GW (G₀W₀@r²SCAN) gives O9 Sn1 Sr3 Ti2 (space group P-3m1) (-3.6% uniaxial deformation along [11-20], cell otherwise fixed) a calculated bandgap of 4.46 eV.
DFT-LDA predicts that Li2NbAsO6 (space group R-3) has a calculated bandgap of 2.74 eV.
DFT-LDA predicts that Ba1 Mg2 Se3 (space group Immm) has a calculated bandgap of 1.49 eV.
r²SCAN+D3(BJ) predicts that Y2HfTiN2O4 (space group C2) has a calculated bandgap of 2.52 eV.
HSE06 hybrid DFT predicts that In3AlNSb3 (space group Cm) has a calculated bandgap of 0.00 eV.
SG4 predicts that N2 Sr1 Zn2 (space group P-3m1) has a calculated bandgap of 0.53 eV. When it is measured, the band gap is 1.6 eV (powder).
HSE06 hybrid DFT gives ScFeO3 (space group R-3c) a calculated bandgap of 2.26 eV.
HSE06 hybrid DFT predicts that Mo1 W4 (space group P-1) has a calculated bandgap of 0.00 eV.
r2SCAN meta-GGA predicts that Al5 Co1 (space group I4/mcm) has a calculated bandgap of 0.00 eV.
HSE06 hybrid DFT predicts that C4 Cu1 Ga1 N4 (space group P-43m) (ε_[111] = -0.75%, uniaxial) has a calculated bandgap of 4.69 eV.
revTPSS gives Ca1 I1 N1 Sr1 (space group R-3m) a calculated bandgap of 2.14 eV.
HSE06 hybrid DFT predicts that TaRu5Si4 (space group P4/mmm) (at 4 GPa) has a calculated bandgap of 0.00 eV.
r2SCAN meta-GGA predicts that Au1 Pd1 (space group Cm) has a calculated bandgap of 0.00 eV.
HSE06 hybrid DFT predicts that Ag1 Ba1 Sr1 (space group I4mm) has a calculated bandgap of 0.00 eV.
HSE06 hybrid DFT gives Bi2 Se2 Te1 (space group I4/mmm) a calculated bandgap of 0.00 eV. Experiment gives Bi2 Se2 Te1 (alloy, R-3m) a band gap of 0.25 eV (ARPES at 10-80 K).
HSE06 hybrid DFT predicts that SnHg2TeSSe (space group P21) (at 2 GPa) has a calculated bandgap of 0.00 eV.
vdW-DF2 gives F2 Mn2 O1 Sr2 Te2 (space group I4/mmm) (same cell size and shape as Sr2Mn2OSe2F2) a calculated bandgap of 0.00 eV.
HSE06 hybrid DFT gives Au3 Bi2 Cs1 K2 (space group R-3m) (same cell size and shape as CsRb2Au3Bi2) a calculated bandgap of 1.45 eV.
HSE06 hybrid DFT gives PtCu2Sn2 (space group P-6m2) a calculated bandgap of 0.00 eV.
r2SCAN meta-GGA predicts that Pb2 S1 Se2 Sn1 (space group P-3m1) has a calculated bandgap of 0.27 eV.
DFT-LDA gives As1 Mg1 P1 Sn1 (space group R3m) a calculated bandgap of 0.00 eV.
PBEsol+DMFT gives L12 TaCo3 (space group Pm-3m) (+1.6% equibiaxial strain in (111)) a calculated bandgap of 0.00 eV.
BEEF-vdW gives Co2 Fe1 Sn4 (space group I4/mmm) a calculated bandgap of 0.00 eV.
DFT-LDA gives Ag3 As1 Se4 (space group P-43m) a calculated bandgap of 0.00 eV.